1. Ta2Nb2C2TeS (Pmm2), [010] axis strained uniaxially by +1%: revPBE atomic volume 15.2 A^3/atom
2. Ga6AsSb5 (Pm): DFT-PBEsol atomic volume 27.5 A^3/atom
3. Sc2AlInN4 (Imma), P = 3 GPa: DFT-PBE atomic volume 11.2 A^3/atom
4. Ba3ZrTi2O9 (P4/mmm), -3% (100) biaxial strain: rigid-ion Morse (force field) atomic volume 13.1 A^3/atom
5. Y2ScInN4 (I-4m2): PET-MAD-S 1.6 (machine-learned potential) atomic volume 13.4 A^3/atom
6. 2H-germanium: DFT-PBE atomic volume 23.9 A^3/atom; vs lab value: Ge (Fd-3m): volume 22.63 Å³/atom (diffraction)
7. VAsCl (P3m1), +2% (0001) biaxial strain: PBE+D3(BJ) atomic volume 17.8 A^3/atom
8. beta-tin(IV) nitride (P63/m): DFT (LDA) atomic volume 16.2 A^3/atom
9. AuAg9In2 (Cmmm), [100] axis strained uniaxially by +0.8%: PET-MAD-S 1.6 (machine-learned potential) atomic volume 18.1 A^3/atom
10. La2PtTiS6 (Fm-3m): DFT-PBE atomic volume 21.4 A^3/atom
11. AlBN2 (P-3m1): DFT (LDA) atomic volume 11.8 A^3/atom
12. LuAlO3 (C2/m): DFT-PBE atomic volume 11.7 A^3/atom
13. cubic NaGeI3: DFT-r2SCAN atomic volume 39.9 A^3/atom
14. FePtNi6 (P4/mmm), +0.75% uniaxial strain along [001]: EAM (force field) atomic volume 11.2 A^3/atom
15. Zr3Mo3C4Si2 (P-3m1): SevenNet-l3i5 (machine-learned potential) atomic volume 13.5 A^3/atom
16. Ga2TeSe (P3m1), -0.8% (0001) biaxial strain: r²SCAN+D3(BJ) atomic volume 27.1 A^3/atom
17. Co3NiSi8 (Cmmm): GFN1-xTB (tight binding) atomic volume 13.9 A^3/atom
18. C15 Au2Pb: EAM (force field) atomic volume 21.1 A^3/atom; vs lab value: volume 20.75 Å³/atom (diffraction)
19. HfSn3S6Se2 (Cm): DFT-PBEsol atomic volume 23.8 A^3/atom
20. Mg6S5Te (P3m1): DFT-PBE atomic volume 24.7 A^3/atom
21. Hg2Zn4Se3Te3 (P3m1): DFT-PBEsol atomic volume 27.2 A^3/atom
22. MgZnO2 (P-4m2), +0.5% (001) biaxial strain: DFT-PBE atomic volume 12.3 A^3/atom
23. Fe3CoPdCu (Amm2): EAM (force field) atomic volume 12.3 A^3/atom
24. La3AgSiS7 (P63), -0.75% uniaxial strain along [0001]: PET-OMat-S (machine-learned potential) atomic volume 23.1 A^3/atom; vs lab value: unstrained La3AgSiS7 (P63): volume 22.67 Å³/atom (293 K, diffraction)